Computed values

Compound	Symmetry	System	experimental value	Functional	Remark	Result
Gd₂O₃ (gadolinium(III) oxide)	P4̄m2	-	Gd2O3 (Ia-3): volume = 15.70 Å³/atom (diffraction)	PBEsol	-	mean atomic volume 15.9 Å3/atom
γ-CuI	F-43m	-2.25% biaxial strain in the (111) plane, other dimensions held	unstrained CuI (F-43m): hole mass = 1.4 m_e (from emission band temperature shift, exciton-electron collision emission)	PBEsol+D3	-	hole effective mass (harmonic mean over directions) 0.415 m0; strain energy Es 11.08 meV/atom; mean in-plane stress (negative in compression) -3.293 GPa
V₂RuFe	P4/mmm	+1.6% (100) biaxial strain	-	CHGNet 0.3.0 (machine-learned potential)	-	strain energy Es 2.183 meV/atom; mean in-plane stress (negative in compression) 1.624 GPa
ordered AsSbSe₀.₅S₀.₅Te₂	Imm2	-	-	PBEsol	-	formation energy from the elements 0.05 eV per atom
ordered In₀.₅Ga₀.₂₅Al₀.₂₅N	Cm	uniaxially strained by +2% along [100]	-	PET-OMat-S (machine-learned potential)	-	mean atomic volume 13.6 Å3/atom
Ti2Nb3CN4	Immm	+2.4% biaxial strain in the (010) plane	-	PET-OMAD-S (machine-learned potential)	-	strain energy Es 21.72 meV/atom; mean in-plane stress (negative in compression) 13.37 GPa
BaSrW2O8	I-4	-	-	PBEsol	-	hole effective mass (harmonic mean over directions) 2.604 m0; GH 28.12 GPa; Hill-averaged Young's modulus 73.95 GPa; elastic constant C11 107.3 GPa; elastic constant C12 60.54 GPa
ordered TiGe₀.₅Si₀.₅	P4/mmm	under 8 GPa	-	revTPSS	doubtful	average vF 4.000 10⁵ m/s
ordered MoS₁.₅Se₀.₅	P2₁/m	-	-	r2SCAN+rVV10	doubtful: it includes the strain energy of another functional's geometry	energy relative to the Pmm2 ordering -0.760 meV/atom
NbMoReWS₈	Pmm2	-2% (010) biaxial strain	-	PBE+D3(BJ)	-	density of states within about 0.4 eV of the Fermi energy 0.361 states/eV per atom; strain energy Es 10.57 meV/atom; mean in-plane stress (negative in compression) -4.846 GPa
Y2Mn2O7	Fd-3m	spins ferromagnetic	-	r2SCAN	-	maximum local spin moment 2.697 Bohr magnetons
PbSnSeTe	R3m	-1.2% biaxial strain in the (0001) plane	-	HSE06	-	calculated bandgap energy 0.22 eV
HgHfCO	P3m1	-	-	PBEsol	without LO-TO splitting	highest-frequency Γ mode without LO–TO splitting 637 cm-1
CdZn2SSe2	P3m1	-	-	PBE0	-	calculated bandgap energy 2.89 eV
rock-salt ZnO	Fm-3m	+0.5% biaxial strain in the (001) plane	unstrained ZnO (phase not stated): band gap = 3.25 eV (host of activated phosphor)	GW (G0W0@PBE)	-	calculated bandgap energy 2.08 eV
ZrSiO₄ (zirconium orthosilicate)	P4/nbm	[100], [001] shear strain component = +4.5%	-	PBEsol	doubtful	hole effective mass (harmonic mean over directions) 1.929 m0